DFT results

## ScRh3B (Pm-3m)
r²SCAN results
atomic volume: 13.7 A^3/atom
experiment: volume = 13.56 Å³/atom (diffraction)

## GdNiGa4 (Cmcm)
r²SCAN results
atomic volume: 17.0 A^3/atom